Calculated properties

| Crystal | Symmetry | System | Theory | Remark | Highest optical phonon frequency at Γ [1/cm] | expt. |
|---|---|---|---|---|---|---|
| hexagonal TiAgAl | P63/mmc | in the unit cell of TiPdAl | r²SCAN | without LO-TO splitting | 322 | - |
| monoclinic GeInF5 | C2/c | in the unit cell of GeBiF5 | r²SCAN | without LO-TO splitting | 509 | - |
| RePd2 | Cmcm | on the lattice of ReNi2 | r²SCAN | without LO-TO splitting | 367 | - |
| beta-GaSe | P63/mmc | -1.5% uniaxial strain along [1-100] | PET-OMat-S+D3(BJ) (machine-learned potential) | without LO-TO splitting | 303 | unstrained GaSe (hexagonal layered (beta), P63/mmc): highest zone-centre phonon = 306.4 cm⁻¹ (single crystal, Raman scattering) |
| rhombohedral Ba3V2O8 (barium orthovanadate) | R-3m | under an applied pressure of 12 GPa | r²SCAN | without LO-TO splitting | 921 | - |
| rhombohedral ordered In1.5Ga0.5Se3 | R3 | in the unit cell of In3GaS6 | MACE-MPA-0 (machine-learned potential) | without LO-TO splitting | 272 | - |
| monoclinic Sr2CP2ClBr | Cm | - | GGA-PBEsol | without LO-TO splitting | 1281 | - |
| hexagonal ordered AlTe0.5Se0.5 | P-6m2 | - | optPBE-vdW | without LO-TO splitting | 435 | - |
| hexagonal V2GaC | P63/mmc | -1.5% equibiaxial strain in (0001) | r²SCAN | without LO-TO splitting | 716 | - |
| InGa6As4Sb3 | Cm | - | GGA-PBEsol | without LO-TO splitting | 253 | - |
| Zn3IrSn8 | Pm-3m | - | HSE | without LO-TO splitting | 154 | - |
| monoclinic MoOBr2I2 | C2/m | +1.5% equibiaxial strain in (001) | DFT-LDA | without LO-TO splitting | 475 | - |